DFT results

CsFeGaF₆ (P312, No. 149) by PBEsol+DMFT => largest long-lived d-shell local moment in the paramagnetic state 3.926 μ_B, largest instantaneous d-shell magnetic moment 3.935 μ_B
BaCu₂Ga₅ (C2/m, No. 12) by hybrid DFT (HSE06) => average volume per atom 19.0 A^3/atom
Mo₂VSe₂Te₄ (P3m1, No. 156), neutral Se on the Te site (site 1 of 4), cell size N_atoms = 36 by SCAN0 => total spin moment ms of the cell 4 μ_B, maximum atom-resolved spin moment 1.403 μ_B
Hf₅ZrCoIn₂ (Amm2, No. 38) by DFT (r2SCAN) => N(E) within ~0.4 eV of EF 0.931 states/eV per atom, excess enthalpy over a mechanical mixture of P6̄2m Zr₆CoIn₂ and P6̄2m Hf₆CoIn₂ 11.19 meV per atom
ZrRh₅Al₄ (P4/mmm, No. 123) by DFT (PBEsol) => elastic constant C33 345.6 GPa, elastic constant C44 99.25 GPa, Voigt-Reuss-Hill Poisson ratio ν_VRH 0.289, isotropic aggregate VP 6.313 km s⁻¹, speed of sound (shear waves, polycrystal) 3.439 km s⁻¹, Debye temperature ΘD from the average sound velocity 474.9 K
orthorhombic perovskite strontium hafnate (Pnma, No. 62) by HSEsol => calculated maximum bandgap in the neighbourhood of the Fermi energy 5.813 eV, calculated energy gap between occupied and unoccupied states 5.813 eV; vs experiment: SrHfO3 (Pnma): band gap = 6.1 eV (film, spectroscopic ellipsometry)
L10 FeNi, (110) surface plane, 8.7 Å thick layer by EAM (force field) => surface energy per unit area 1.70 J m⁻²
MgScAu (P6̄2m, No. 189) by DFT (r2SCAN) => a 7.390 Å, cell length c 3.818 Å
KNaTl₂O₂ (Cm, No. 8) by DFT (r2SCAN) => a 12.78 Å, lattice parameter b 3.558 Å, cell length c 6.046 Å
RbNa₂TaSe₄ (I4̄2m, No. 121) by PET-MAD-S 1.6 (machine-learned potential) => softest optical mode frequency at q = 0 (negative if unstable) 45.16 cm⁻¹
RbBaBr₃ (Pmmn, No. 59), (100) surface plane, 4.9 Å thick layer by DFT (r2SCAN) => electron affinity (EA) 1.87 eV
Au₈InSn₂ (C2/m, No. 12) by DFT (PBEsol) => softest optical mode frequency at q = 0 (negative if unstable) 31.19 cm⁻¹
MgY₂Sc (P4mm, No. 99), neutral Mg interstitial, cell size N_atoms = 32 by OFR2 => N(E) within ~0.4 eV of EF 1.325 states/eV per atom
zircon gadolinium vanadate, (100) surface plane, 3.6 Å thick layer by DFT (PBEsol) => total magnetic moment per atom 1.17 μB/atom
Ta₄GaGeC₂ (Amm2, No. 38) by DFT (PBEsol) => calculated energy band gap 0.00 eV
NbRh2Al3 (P4/mmm), (110) surface, 8.3 Å film by r²SCAN+SOC => N(E) within ~0.2 eV of EF 0.610 states/eV per atom